* AlBP2 (R3m): DFT (LDA) cell volume per atom 16 Å3/atom
* trigonal MgCd5S5Se (P3m1), at 0.5 GPa: MACE-MPA-0 (machine-learned potential) cell volume per atom 26 Å3/atom
* BaCaSn2O6 (P4mm): rigid-ion Morse (force field) cell volume per atom 14 Å3/atom
* rhombohedral ZrSi3C2Ge2 (R3m), at 8 GPa: DFT (PBEsol) cell volume per atom 14 Å3/atom
* AuCuSn2 (P-3m1): optB88-vdW cell volume per atom 22 Å3/atom
* rhombohedral WTi4C5 (R-3m), +2% uniaxial strain along [0001]: SevenNet-0 (machine-learned potential) cell volume per atom 10 Å3/atom
* trigonal MoSnSe2Te2 (P3m1): PBE+D3(BJ) cell volume per atom 25 Å3/atom
* γ-HMnO2, at 8 GPa: PBE+U cell volume per atom 8 Å3/atom; vs experimental value: HMnO2 (P21/c) at ambient pressure: volume = 8.45 Å³/atom (diffraction)
* cubic ordered Ta0.5Nb0.5W (F-43m): DFT (PBEsol) cell volume per atom 16 Å3/atom
* hexagonal HgAg2 (P6/mmm): PBE+D3(BJ) cell volume per atom 19 Å3/atom
* Be2RuPt (P4/mmm): PW91 cell volume per atom 11 Å3/atom
* hexagonal hafnium nitride (P6_3/mmc), +0.8% uniaxial strain along [0001]: DFT (PBE) cell volume per atom 12 Å3/atom; vs experimental value: unstrained HfN (Fm-3m): volume = 11.53 Å³/atom (diffraction)